DFT results

A nitrogen-on-oxygen substitution (2-fold site) in Cl1 Lu1 O3 Se1 (#62) (1 out of 12) was studied in PBEsol, where its net magnetic moment of the simulation cell (spin only) equals 1 μB and its largest on-site spin moment equals 0.464 μB.
Cu2 Ge1 La2 Sn1 (#187) was studied in r2SCAN+SOC (remark: doubtful), where its density of electronic states g(E) within roughly 0.2 eV on either side of the Fermi level equals 0.378 states/eV per atom.
Within HSE06, the (010) surface of Mo3 Ti1 (#65) (11.2 Å thick layer) (remark: doubtful: it includes the strain energy of another functional's geometry) is found to have an E_surf of 2.9 J/m2.
Within HSE06, a neutral As vacancy (5-fold site) in NpAs2 (P4/nmm) (24-atom cell) is found to have a density of electronic states g(E) within roughly 0.4 eV on either side of the Fermi level of 0.332 states/eV per atom, a spin polarisation of the electronic states near the Fermi level of 22.15 %, a net magnetic moment of the simulation cell (spin only) of 25.31 μB and a largest on-site spin moment of 3.077 μB.
A bromine-on-oxygen substitution (site 1 of 6) in Bi2 O12 S3 (#15) (1 out of 24) was studied in GW (G₀W₀@r2SCAN), where its computed energy gap between occupied and unoccupied states equals 2.898 eV.
Within HSE06, Au2 Ba2 O1 Sr2 (#139) is found to have a density of electronic states g(E) within roughly 0.4 eV on either side of the Fermi level of 0.410 states/eV per atom.
Within PBEsol, a neutral vacancy on the palladium sublattice in a sheet of Ge1 Pd1 Se4 (36 atoms per supercell, pure elements as reference) is found to have an E_f of 4.2 eV.
Within PBEsol, the (110) surface of TiMnRhGe (F-43m) (8.4 Å film) is found to have a net magnetization of 0.3 μ_B/atom.
As2 Cu1 Tb1 (#129) was studied in PBEsol, where its density of electronic states g(E) within roughly 0.4 eV on either side of the Fermi level equals 1.754 states/eV per atom, its spin polarisation of the electronic states near the Fermi level equals -85.40 % and its largest on-site spin moment equals 5.910 μB.
Within PBEsol, the neutral tellurium self-interstitial in As2 Sc7 Te2 (#44) (33 atoms per supercell, pure elements as reference) is found to have an E_f of 0.0 eV.
Within HSE06, a scandium-on-zirconium substitution in Ag1 Cu1 Zr1 (#187) (1 out of 12) is found to have a density of electronic states g(E) within roughly 0.4 eV on either side of the Fermi level of 0.569 states/eV per atom.
Within r2SCAN, a fluorine-on-boron substitution in tetragonal Cr₂B (1 out of 8) (remark: doubtful) is found to have a substitution energy E_sub of 3.5 eV.
The (110) surface of Ir1 V3 (#225) (6.3 Å thick layer) was studied in optB88-vdW, where its work function φ equals 4.4 eV.
La1 Se2 (#12) was studied in HSE06, where its computed largest energy gap near the Fermi level equals 1.674 eV and its computed energy gap between occupied and unoccupied states equals 1.674 eV. Experiment gives La1 Se2 (P21/c) a band gap of 1.06 eV (film, optical transmission).
Ga1 Mg1 Nb1 Os1 (#216) was studied in MACE-MPA-0 (machine-learned potential), where its average volume per atom equals 16 Å3/atom.
Within r2SCAN+rVV10, an iodine-on-tellurium substitution (6-fold site) in δ-Sb₂Te (1 out of 12) (remark: doubtful: it includes the strain energy of another functional's geometry) is found to have a substitution energy E_sub of 0.2 eV.
Within LDA, Al1 Ir1 O4 (#65) is found to have a computed bandgap energy of 0.0 eV.
Within HSE06, the (100) surface of Co1 Ge1 Mg1 (#129) (9.6 Å thick layer) is found to have a computed bandgap energy of 0.0 eV.
Mg1 N2 Ta1 (#141) was studied in MS-B86bl, where its density of electronic states g(E) within roughly 0.2 eV on either side of the Fermi level equals 0.207 states/eV per atom.
The (100) surface of F8 Ni2 Pt1 (#12) (9.2 Å thick layer) was studied in r2SCAN (remark: not the ground state), where its ionization potential (IP) equals 7.4 eV.
Within HSE06, Pb3 S1 Se1 Te1 (#12) is found to have a length of lattice vector a of 14.57 Å, a b lattice parameter of 4.408 Å, a unit-cell edge length c of 12.42 Å, a crystal density of 7.915 g/cc, a ⟨dNN⟩ of 3.024 Å and a β (conventional cell) of 115.2 °.
The (110) surface of Ag1 Au1 Pt1 Zn1 (#99) (4.1 Å thick layer) was studied in optB88-vdW (remark: doubtful), where its density of electronic states g(E) within roughly 0.2 eV on either side of the Fermi level equals 0.495 states/eV per atom.
A tantalum-on-hafnium substitution (next to 3 N) in C1 Hf3 N3 Zr3 (#8) (1 out of 9) was studied in MS-B86bl (remark: doubtful: it includes the strain energy of another functional's geometry), where its substitution energy E_sub equals 0.7 eV.
Within r2SCAN, As substituting for Sn in Sc4Ru2GaSn (R-3m) (1 in 4) is found to have a density of electronic states g(E) within roughly 0.4 eV on either side of the Fermi level of 0.484 states/eV per atom.
Co2 Ni8 Zn1 (#12) was studied in r2SCAN (remark: without LO-TO splitting), where its highest-frequency Γ mode without LO–TO splitting equals 279 cm^-1.
A sheet of La2SnI2 (P-3m1) (2 layers) was studied in LDA (remark: doubtful: the gap is so narrow that the bands may be crossed or inverted), where its computed bandgap energy equals 0.1 eV.
Within HSE06, a mercury-on-gallium substitution in TlSe-type InGaSe₂ (1 out of 8) is found to have a density of electronic states g(E) within roughly 0.4 eV on either side of the Fermi level of 0.190 states/eV per atom.
A tin-on-aluminum substitution in Al1 Cu1 Te4 Zn2 (#121) (1 out of 5) was studied in SOGGA (remark: doubtful: the k-mesh, or the interpolation on it, may be too coarse), where its net magnetic moment of the simulation cell (spin only) equals 0.245 μB and its largest on-site spin moment equals 0.035 μB.
Within r2SCAN, a copper-on-ruthenium substitution (next to 6 Co and 6 Ru) in Co3 Ni2 Ru2 (#160) (x_Cu = 12.5%) is found to have a length of lattice vector a of 2.551 Å, a unit-cell edge length c of 43.51 Å, an average bond length at the dopant site (12 nearest neighbors) of 2.575 Å and a relative change in volume per atom of -1.101 %.
Within PBEsol, the (111) surface of B1 Co6 Hf2 (#225) (4.3 Å thick layer) is found to have a density of electronic states g(E) within roughly 0.2 eV on either side of the Fermi level of 1.407 states/eV per atom, a spin polarisation of the electronic states near the Fermi level of -62.66 % and a largest on-site spin moment of 0.776 μB.
Within HSE06, the (100) surface of Ba1 Ge1 Ni1 (#62) (8.8 Å thick layer) is found to have a computed bandgap energy of 0.0 eV.
Within r2SCAN, the (110) surface of V10Co (C2/m) (7.7 Å film) is found to have an E_surf of 3.0 J/m2.